Simulation summary

1T-platinum ditelluride, +2% biaxial strain parallel to (0001) by DFT (r2SCAN) => lattice constant a 4.128 Å, density 9.558 g/cm³, mean distance to the nearest neighbour 2.729 Å, shortest distance from Te to its first shell of neighbours 2.729 Å, longest distance from Te to its first shell of neighbours 2.729 Å, strain normal to the (0001) plane -3.241 %; vs lab value: unstrained PtTe2 (moncheite, P-3m1): density 10.16 g/cm³; unstrained PtTe2 (trigonal 1T (CdI2 type), P-3m1): a = 4.025, c = 5.224 Å (single crystal, X-ray diffraction)
Hg2Cd4S2Te3Se (space group Cm) by DFT (PBEsol) => volume 30.1 Å³ per atom